DFT results

gallium aluminum nitride (GaAl2N3) in C2/m was studied in HSEsol, where its calculated VBM–CBM gap equals 4.23 eV. In the lab, GaAl2N3 (alloy, P63mc) shows a band gap of 4.87 eV (film, optical transmittance and reflectance).
The (001) surface of magnesium yttrium germanide (MgYGe) in I4/mmm (15.1 Å thick film) was studied in WC, where its calculated VBM–CBM gap equals 0.00 eV.
Within sX-LDA, Ca2AgAu3Ge2S8 in P2 is found to have a calculated VBM–CBM gap of 1.60 eV.
Al3BN2P2 in P3m1 was studied in HSE06, where its calculated VBM–CBM gap equals 0.00 eV.
Within HSEsol, a two-dimensional (2D) nanosheet of WMoS2Se2 in C2/m (1L) is found to have a calculated VBM–CBM gap of 2.18 eV. In the lab, WMoS2Se2 (alloy, P63/mmc) shows an optical gap of 1.74 eV (nanostructure, UV-Vis absorbance).
Within r²SCAN+SOC, the (101) surface of vanadium selenide (V5Se4) in I4/m (12.3 Å thick film) is found to have a calculated VBM–CBM gap of 0.00 eV.
Within r2SCAN, SrCaGeO4 in Cmcm is found to have a calculated VBM–CBM gap of 3.62 eV.
The (100) surface of zirconium titanium silicide (Zr2TiSi2) in P4/mbm (13.6 Å thick film) was studied in PBEsol, where its calculated VBM–CBM gap equals 0.00 eV.
Within HSE12s, a (001) slab of Ca-Co-Sn compound CaCo4Sn6 (thickness t ≈ 9 Å (ordered-cell indices), Pb substitution at the outermost Sn sites) is found to have a calculated VBM–CBM gap of 0.00 eV.
Within HSE06, the (100) surface of Ca-Pt-Zn-Al compound CaPtZnAl2 in I4mm (6.2 Å thick film) is found to have a calculated VBM–CBM gap of 0.00 eV.
The (110) surface of Ca-Y-Cu-Ga compound CaYCu2Ga4 in Amm2 (3.6 Å thick film) was studied in HSE06, where its calculated VBM–CBM gap equals 0.00 eV.
The (001) surface of Co-Ga compound CoGa2 in Cmcm (6.9 Å thick film) was studied in HSE06, where its calculated VBM–CBM gap equals 0.00 eV.
A two-dimensional (2D) nanosheet of Hf5S6Se4 in C2/m (2-layer-thick film) was studied in HISS, where its calculated VBM–CBM gap equals 1.99 eV. Experiment gives bulk HfS1.2Se0.8 (alloy, CdI2-type layered hexagonal, P-3m1) a band gap of 1.66 eV (300 K, optical absorption).
Within HSE12s, the (001) surface of AuBiTe in P213 (3.4 Å film) is found to have a calculated VBM–CBM gap of 0.73 eV.
barium thallium molybdenum oxide (BaTl2Mo2O8) in R-3m was studied in HSE06, where its calculated VBM–CBM gap equals 4.96 eV.
Cr12Ir3Rh in Fm-3 was studied in vdW-DF3-opt2, where its calculated VBM–CBM gap equals 0.00 eV.
Within EV93, the (010) surface of silver cadmium indium sulfide (AgCdInS3) in Cm (4.1 Å thick film) is found to have a calculated VBM–CBM gap of 1.84 eV.
the W-Co-Ni-Al compound W6CoNi3Al6 in P-6 was studied in PBEsol, where its calculated VBM–CBM gap equals 0.00 eV.
WMoIrAg in Pmm2 was studied in HSE06, where its calculated VBM–CBM gap equals 0.00 eV.
The (10-11) surface of zirconium gallium nitride (Zr10Ga6N) in P-31m (8.7 Å thick film) was studied in HSE06, where its calculated VBM–CBM gap equals 0.00 eV.
Within HISS, the (001) surface of titanium vanadium oxide (TiVO4) in Pmma (9.4 Å thick film) (remark: doubtful) is found to have a calculated VBM–CBM gap of 1.80 eV.
Within PBEsol, Bi3SbAsSe2 in P-1 is found to have a calculated VBM–CBM gap of 0.00 eV.
Within HSE06, Ra2GeO4 in I4/mmm is found to have a calculated VBM–CBM gap of 3.77 eV.
A two-dimensional (2D) nanosheet of gold indium telluride (AuInTe2) in Pccm (4-layer-thick film) was studied in HISS, where its calculated VBM–CBM gap equals 1.74 eV.